| Compound | Symmetry | System | Theory | Remark | Result | measured |
|---|---|---|---|---|---|---|
| orthorhombic GeH2ClI | #33 | at 8 GPa | HSE06+D3 | - | maximum distance from I to its first-shell neighbors 2.510 Å; ΔV/V0 -36.31 % | - |
| tetragonal MgMnCu4Al2 | #123 | on the lattice of MgMnCu4Zn2 | r2SCAN | - | mean nearest-neighbour distance 2.565 Å; average distance from the Al site to the atoms in its nearest-neighbour shell 2.688 Å | - |
| Ba3CaSn2O9 | P-3m1 | -3% biaxial strain in the (10-10) plane | r2SCAN | - | cell parameter along the c axis 7.199 Å; density 6.226 g/cm³; mean nearest-neighbour distance 2.215 Å; shortest Ba nearest-neighbour distance 2.890 Å; maximum distance from Ba to its first-shell neighbors 3.078 Å; lattice strain Δd/d0 of the (10-10) planes 3.135 % | - |
| orthorhombic Ni6FeCo5 | #71 | - | PBEsol | - | mean density of states in a window of roughly ±0.4 eV centred on EF 1.445 states/eV per atom; spin polarisation near the Fermi level -71.86 %; largest atomic spin magnetic moment 2.694 μ_B | - |
| orthorhombic ordered Cd0.6Hg0.4Se | #44 | - | r2SCAN | - | calculated minimum direct energy gap 0.235 eV | - |
| Sc2TiO5 | Cmcm | - | MACE-MPA-0 (machine-learned potential) | - | Voigt–Reuss–Hill shear modulus 67.08 GPa; polycrystalline Young's modulus (Hill) 176.6 GPa; νH 0.316; longitudinal sound velocity vl (polycrystalline) 8.425 km s⁻¹; transverse wave speed cT in a polycrystalline solid 4.368 km s⁻¹; elastic Debye temperature θD 621.3 K | - |
| monoclinic TiTaSe4 | #12 | - | r²SCAN+rVV10 | - | Ti-site bond length averaged over the 6 nearest neighbours 2.564 Å | - |
| Co2Pt2Cu3 | I4mm | - | PBEsol | - | mean atomic volume 12 Å³ per atom | - |
| monoclinic CoNi2 | #12 | -3% uniaxial strain along [010] | PET-OMat-S (machine-learned potential) | - | strain-induced change in total energy 4.656 meV per atom; uniaxial tensile stress (negative in compression) -4.462 GPa | - |
| rhombohedral CoPd2PtTe6 | #148 | at 1.5 GPa | HSE06 | - | mean density of states in a window of roughly ±0.2 eV centred on EF 0.336 states/eV per atom | - |
| orthorhombic CuCoSnSe4 | #74 | - | BEEF-vdW | - | mean atomic volume 22 Å³ per atom | - |
| monoclinic Nb2PdS4 | #12 | - | HSE06 | - | mean atomic volume 18 Å³ per atom | - |
| trigonal Ga2SiGeO6 | #157 | at 6 GPa | mBEEF | - | directional harmonic mean hole mass ⟨1/mh*⟩⁻¹ 0.994 m0 | - |
| PdAg5 | Cmmm | - | r2SCAN | - | mean density of states in a window of roughly ±0.2 eV centred on EF 0.244 states/eV per atom | - |
| tetragonal Rb2SrCdSb2 | #115 | - | r²SCAN+D4+SOC | doubtful | directional harmonic mean hole mass ⟨1/mh*⟩⁻¹ 0.683 m0 | - |
| monoclinic Ti6NbAl5 | #10 | at 12 GPa | r2SCAN | - | cell parameter a 4.611 Å; b lattice parameter 5.792 Å; cell parameter along the c axis 6.807 Å; density 4.742 g/cm³; mean nearest-neighbour distance 2.703 Å; shortest Nb nearest-neighbour distance 2.718 Å | - |
| rhombohedral ZrMnZn3Hg | #160 | +2.4% uniaxial strain along [0001] | r2SCAN | - | calculated band gap 0.0 eV | - |
| C6H9BrN2Se2 | C2/c | on the lattice of C6H9BrN2S2 | HSE06+D3 | - | calculated minimum direct energy gap 3.338 eV | - |
| monoclinic MgSn2ZnTe4 | #10 | - | BEEF-vdW | - | Voigt–Reuss–Hill shear modulus 18.69 GPa; polycrystalline Young's modulus (Hill) 48.43 GPa; νH 0.296; longitudinal sound velocity vl (polycrystalline) 3.340 km s⁻¹; transverse wave speed cT in a polycrystalline solid 1.799 km s⁻¹; elastic Debye temperature θD 192.2 K | - |
| orthorhombic ordered ZnS0.25Se0.75 | #31 | - | HSE06 | - | calculated minimum direct energy gap 2.694 eV | - |
| tetragonal LiLuCl4 | #88 | +2.4% biaxial strain in the (100) plane | MACE-MPA-0 (machine-learned potential) | - | strain-induced change in total energy 5.301 meV per atom; mean biaxial stress (tension positive) 1.536 GPa | - |
| trigonal LaTiFe2Ge2 | #164 | - | r2SCAN | - | formation enthalpy -0.5 eV/atom | - |
| monoclinic MnFeCo3PtNi2 | #10 | +1.2% biaxial strain in the (001) plane | PBEsol | - | maximum distance from Fe to its first-shell neighbors 2.563 Å; lattice strain Δd/d0 of the (001) planes -0.766 % | - |
| Ru4Cu3Al3 | Cm | -0.8% biaxial strain in the (001) plane | PET-OMat-S (machine-learned potential) | - | strain-induced change in total energy 0.850 meV per atom; mean biaxial stress (tension positive) -1.256 GPa | - |
| tetragonal CdHgZnTe3 | #107 | at 1 GPa | BEEF-vdW | - | mean atomic volume 28 Å³ per atom | - |
| rhombohedral Na2InBiBr6 | #146 | - | DD-RSH-CAM | - | calculated minimum direct energy gap 3.247 eV | - |
| HgBr | I4/mmm | on the lattice of HgCl | HSE06+D3 | - | electron effective mass m* 0.29 m0 | - |
| monoclinic PdSnTeSe3 | #4 | - | r2SCAN | - | shortest Pd nearest-neighbour distance 2.450 Å; maximum distance from Pd to its first-shell neighbors 2.793 Å | - |
| monoclinic C6H16I2N2Pd | #15 | at 3 GPa | rVV10 | doubtful | directional harmonic mean hole mass ⟨1/mh*⟩⁻¹ 1.663 m0 | - |
| monoclinic FeNbO4 | P2/c | -2% biaxial strain in the (001) plane | r2SCAN | - | mean atomic volume 11 Å³ per atom | unstrained FeNbO4 (P2/c): volume = 10.82 Å³/atom (diffraction) |
| tetragonal PdAuIn | #107 | -2.25% uniaxial strain along [001] | WC | - | mean density of states in a window of roughly ±0.2 eV centred on EF 0.372 states/eV per atom; mean Fermi speed 10.08 10⁵ m/s | - |
| hexagonal InTa3Bi5 | #191 | -3% biaxial strain in the (10-10) plane | LAK | - | mean density of states in a window of roughly ±0.2 eV centred on EF 0.479 states/eV per atom | - |